Within r2SCANh, Ag40GaSb7S32 in Cm is found to have a formation energy from the elements of -0.22 eV/atom.

Mn3Fe in Pmmm was studied in a learned potential, where its lowest energy to swap two atoms with a machine-learned force field (MLFF-optimized cells, not reoptimized by DFT) equals 0.04 eV and its energy above the parent crystal of the most favorable other chemical ordering, from a machine-learning interatomic potential in cells optimized by it and not by DFT (smallest cells, or any if clearly below the parent) equals -8 meV atom⁻¹.

Si3As4 in I-42m was studied in HSE, where its calculated lowest direct bandgap equals 1.12 eV and its calculated band gap including spin-orbit coupling equals 0.55 eV.

Within r²SCAN, LaAl5 in Cmcm is found to have a mass per unit volume of 3.71 g cm⁻³, an E_compound − E_competing phases of 41 meV atom⁻¹, an E_coh of 3.93 eV/atom and a density of states at the Fermi level of 0.43 per eV per atom.

Zr15SnO32 in P1 was studied in r²SCAN, where its K0 equals 188 GPa.

Mg2Pt2Ga in P-3m1 was studied in r²SCAN, where its total magnetic moment per atom equals 0.00 μB/atom.

Within r²SCAN, Fe2Al in P-3m1 is found to have a volume per atom of 12.3 A^3/atom.

A (151) slab of MgPt5 in Cmmm was studied in r²SCAN, where its work function φ equals 5.08 eV.

Within HSE, ZnO is found to have a calculated lowest direct bandgap of 2.53 eV. As measured, it has a band gap of 3.37 eV (300 K).

Within r²SCAN, Sc2Ni in Fd-3m is found to have a mass per unit volume of 4.50 g cm⁻³, an E_compound − E_competing phases of 16 meV atom⁻¹, an E_coh of 4.56 eV/atom and a density of states at the Fermi level of 0.83 per eV per atom.

A (0001) slab of Li2Cd3O4 in R-3m was studied in the study of adsorption in HSE06+D4 (starting from r2SCAN's structures) (remark: at this coverage), where its HSE06+D4 adsorption energy of hydrogen equals 0.19 eV.

double perovskite Ba2YSbO6 in Fm-3m was studied in HSE06 with spin-orbit coupling where it matters, over all directions, where its electron band mass equals 0.41 m_0.

Within r2SCANh, CuHg12Cd11O24 in C2/m is found to have a volume per atom of 15.4 A^3/atom.

Within HSE, columbite MnNb2O6 is found to have a calculated energy band gap of 3.84 eV.

Within r²SCAN, the (201) surface of Ta3Si2 in P4/mbm is found to have a surface formation energy of 2.16 J m⁻².

Within HSE, BiScO3 in R3c is found to have a calculated energy band gap of 4.29 eV.

Within r²SCAN, Ta7Nb8C16Sb in P-1 (spin polarisation off) is found to have a volume per atom of 11.3 A^3/atom.

Within r²SCAN, LaCu4Al in Cmmm is found to have a total magnetic moment per atom of 0.00 μB/atom.

Ta2W5Mo5 in C2/m was studied in r²SCAN, where its K0 equals 281 GPa.

Within band alignment in G0W0 (on r2SCAN's bands), the (110) surface of zinc-blende CdS in F-43m is found to have a quasiparticle ionisation energy (IE) from G_0W_0 of 7.18 eV. Experimentally, CdS (phase not stated) has an ionisation energy of 6.7 eV (single crystal, (110) face, 1x1 surface).

Within r2SCAN+U+rVV10, a (0001) slab of TiGeO3 in R-3 is found to have a VBM depth below vacuum of 5.61 eV.

Within r²SCAN, dilute-limit As incorporation in CoGaGe2 in Cmcm is found to have an enthalpy of solution of As of 0.26 eV, a solution energy of As at the solubility limit of 0.97 eV and a lattice volume change per dissolved arsenic atom of 2.3 Å^3.

Within r²SCAN, ScGaN2 in Pna21 is found to have an electronic contribution to the dielectric constant from r2SCAN of 5.87.

The (001) surface of Sr3Er2O5Br2 in I4/mmm was studied in HSE06, with the vacuum from r2SCAN (remark: 4f levels left out), where its HSE06 E_vac − E_VBM at the most stable surface equals 7.23 eV and its electron affinity χ calculated with HSE06 equals 2.40 eV.

pyrochlore Y2Hf2O7 in Fd-3m was studied in HSE, where its calculated energy band gap equals 4.77 eV.

Within r2SCAN+rVV10, BaInSb in P4/nmm is found to have a volume per atom of 39.7 A^3/atom.

Mn5Si3 in P63/mcm was studied in GGA-PBEsol, where its formation energy from the elements equals -0.37 eV/atom. As measured, it has a formation enthalpy of -231 kJ/mol (298 K).

Within r2SCAN+rVV10, MoTe2 in P21/m is found to have a K0 of 39 GPa. Experimentally, MoTe2 (P21/m) has a bulk modulus of 24 GPa (1T' monoclinic, high-pressure XRD equation of state).

SrNbO3 in Pnma was studied in r2SCAN+rVV10, where its mass per unit volume equals 5.85 g cm⁻³, its E_compound − E_competing phases equals -7 meV atom⁻¹, its E_coh equals 6.61 eV/atom and its density of states at the Fermi level equals 0.26 per eV per atom.

Within r²SCAN, TiIn31P32 in P-43m is found to have a mass per unit volume of 4.65 g cm⁻³, an E_compound − E_competing phases of 27 meV atom⁻¹ and an E_coh of 3.31 eV/atom.

A (114) slab of Mg16Te8SeS7 in I-4 was studied in r²SCAN, where its surface formation energy equals 0.48 J m⁻².

FeCoSn4 in I422 was studied in r²SCAN, where its volume per atom equals 19.0 A^3/atom.